How well do first-principles methods describe Bi8Te9 (R-3m)?

### Volume
| source | value | notes |
|---|---|---|
| experiment | 34.02 Å³/atom | diffraction |
| r2SCAN+D3(BJ) | 34.95 Å³/atom | calculated |
| LDA | 33.22 Å³/atom | calculated |
| PET-MAD-S 1.6+D3(BJ) (machine-learned potential) | 34.87 Å³/atom | calculated |
| rev-vdW-DF2 | 36.19 Å³/atom | calculated |
| r2SCAN+rVV10 | 34.96 Å³/atom | calculated |
| PBE+D3(BJ) | 33.72 Å³/atom | calculated |
| PBE+D4 | 34.15 Å³/atom | calculated |
| PET-OMAD-S+D3(BJ) (machine-learned potential) | 31.62 Å³/atom | calculated |
| SevenNet-l3i5+D3(BJ) (machine-learned potential) | 33.68 Å³/atom | calculated |
| PBE | 36.42 Å³/atom | calculated |
| rVV10 | 36.23 Å³/atom | calculated |
| GFN1-xTB (tight binding) | 30.77 Å³/atom | calculated |